Calculated properties

C16H18Cu4I4N6 in No. 2; r²SCAN+rVV10; mean atomic volume 12 Å3/atom; vs expt.: volume 12.90 Å³/atom (223 K, diffraction)